Simulation summary

Within PW91, Tl3SbTe3 (space group R3m) is found to have a hole mass (harmonic mean over directions) of 0.785 m_e. Experiment gives CdCl2 (R-3m) a band gap of 6.4 eV (single crystal, near-normal-incidence reflectance). Within DFT-LDA, CdCl₂ (space group P4₂/mnm) is found to have a theoretical smallest direct gap of 2.103 eV. LiTaRu₂ (space group Fm3̄m) was studied in DFT (PBEsol), where its volume equals 14 Å³ per atom. L12 MgAg₃ was studied in DFT (PBE) (remark: without LO-TO splitting), where its highest zone-center phonon frequency equals 207 cm⁻¹.